Computed values

ZrSiC$_2$ (P6$_3$mc) | HSE06@PBE | theoretical direct gap E$_g$,dir 1.344 eV
MgS$_2$ (R$\bar{3}$m), (11$\bar{2}$0) facet, 15.9 Å film | r2SCAN+D4 | theoretical direct gap E$_g$,dir 1.541 eV
ordered GeS$_{0.4}$Te$_{0.6}$ (Cm), (010) facet, 6.0 Å film | PBEsol (remark: doubtful) | theoretical direct gap E$_g$,dir 0.558 eV
HfGeTe$_4$ (Cmc2$_1$), (110) facet, 3.8 Å film | PBEsol | theoretical direct gap E$_g$,dir 1.226 eV
AgGaTe2 (I-42d), (110) surface, 4.5 Å film | LDA | theoretical direct gap E$_g$,dir 1.780 eV [expt.: bulk AgGaTe2 (chalcopyrite, I-42d): band gap 1.32 eV (direct)]
MgHgSeTe (P3m1), (11$\bar{2}$0) facet, 6.7 Å film | HSEsol | theoretical direct gap E$_g$,dir 2.304 eV
BiSbTe$_3$ (P2$_1$/m) | LDA (remark: doubtful: the gap is so narrow that the bands may be crossed or inverted) | theoretical direct gap E$_g$,dir 0.024 eV
Ru2GeSi (P21) | PBE | theoretical direct gap E$_g$,dir 0.283 eV [expt.: RuSi0.5Ge0.5 (alloy, P213): band gap 0.2 eV (electrical transport)]
ordered Zr$_{0.5}$Ti$_{0.5}$O$_2$ (P2/c), (001) facet, 5.2 Å film | PBE | theoretical direct gap E$_g$,dir 2.999 eV [expt.: bulk Zr0.5Ti0.5O2 (alloy, Pbcn): band gap 3.65 eV (diffuse reflectance at room temperature)]
BiSbS3 (Cm), sheet, 2 layers | HSE06@PBE | theoretical direct gap E$_g$,dir 1.431 eV
6H-ZnS, (10$\bar{1}$0) facet, 4.3 Å film | PBEsol | theoretical direct gap E$_g$,dir 0.815 eV [expt.: bulk ZnS (6H, P63mc): band gap 3.84 eV]
ordered Cd$_{0.5}$Hg$_{0.5}$Br$_2$ (C2/m) | HSE06@PBE | theoretical direct gap E$_g$,dir 3.107 eV
CdZnSSe (P3m1), (11$\bar{2}$0) facet, 4.1 Å film | PBE | theoretical direct gap E$_g$,dir 2.495 eV [expt.: Cd0.5Zn0.5S0.5Se0.5 (wurtzite, P63mc): band gap 2.45 eV (film, 300 K, optical transmission)]
BiBr$_3$ (C2/m), atomically thin sheet, 1 layer | GLLB-SC | theoretical direct gap E$_g$,dir 5.048 eV
HfO$_2$ (P4$_2$/nmc), (100) facet, 8.8 Å film | PBE0@PBE | theoretical direct gap E$_g$,dir 5.637 eV [expt.: bulk HfO2 (phase not stated): smallest direct gap 5.9 eV]
AuBr (P4$_2$/ncm) | PBE+D3(BJ) | theoretical direct gap E$_g$,dir 1.520 eV